Calculated properties

- Na3Cr2ZrSe6 [C2/m]: HSE06 hybrid DFT computed band gap 0.26 eV
- Cu2CdSiS4 [Pmn21], at the r²SCAN equilibrium geometry: G₀W₀@r²SCAN computed band gap 2.35 eV; vs experimental value: band gap = 2.45 eV (orthorhombic)
- CsUO3Cl [P21/m]: GW (G₀W₀@r²SCAN) computed band gap 4.06 eV
- AgAsSe2 [R-3m], at the r²SCAN equilibrium geometry: G₀W₀@r²SCAN computed band gap 0.37 eV; vs experimental value: AgAsSe2 (rocksalt (B1), Fm-3m): band gap = 0.9 eV
- PbBi6O12 [R-3]: HSE06 hybrid DFT computed band gap 0.11 eV
- FeAl2S4 [Fd-3m]: HSE06 hybrid DFT computed band gap 2.34 eV
- IrBiAs [P21/c]: GW (G₀W₀@HSE06) computed band gap 0.34 eV
- Ca5P3 [I4/mcm]: r²SCAN+rVV10 computed band gap 0.75 eV
- Ca2AgBiS4 [Fmm2]: GW (G₀W₀@r²SCAN) computed band gap 1.54 eV
- Ag2CuMnCl6 [R3]: HSE06 hybrid DFT computed band gap 0.32 eV
- Sr2CoTiO6 [P4/mmm]: HSE06 hybrid DFT computed band gap 0.00 eV
- CdPa4O10 [I4/m]: HSE06 hybrid DFT computed band gap 0.10 eV
- monoclinic SrCrO4, at the r²SCAN equilibrium geometry: evGW0 computed band gap 5.55 eV; vs experimental value: band gap = 2.44 eV (powder, UV-visible diffuse reflectance)
- CeMoF6 [P312]: HSE06 hybrid DFT computed band gap 4.50 eV
- Ba2MgPtO6 [Fm-3m]: HSE06 hybrid DFT computed band gap 0.68 eV
- ordered K0.5Na0.5O2 [P2/c]: HSE06 hybrid DFT computed band gap 2.53 eV
- K3Li2ScF9 [P-3m1]: HSE06 hybrid DFT computed band gap 0.25 eV
- Th2Se5 [Pbcn], on the r2SCAN structure: G₀W₀@r²SCAN, plus r²SCAN's shift by spin-orbit coupling computed band gap 1.44 eV
- KAg2SbS4 [I-42m]: revTPSS computed band gap 0.40 eV
- pyrite FeS2 [Pa-3]: GW (G₀W₀@r²SCAN) computed band gap 1.02 eV
- TlMgFe2Cl8 [P-1]: HSE06 hybrid DFT computed band gap 0.43 eV
- orthorhombic α-CuSCN, at the r²SCAN equilibrium geometry: G₀W₀@PBE computed band gap 3.99 eV; vs experimental value: CuSCN (beta, hexagonal (rhombohedral), R3m): band gap = 3.6 eV (powder, UV-visible absorption)
- Ni3CrS4 [P-43m]: HSE06 hybrid DFT computed band gap 0.49 eV
- ordered CuGa0.5Al0.5SeS [C2]: GW (G₀W₀@r²SCAN) computed band gap 2.23 eV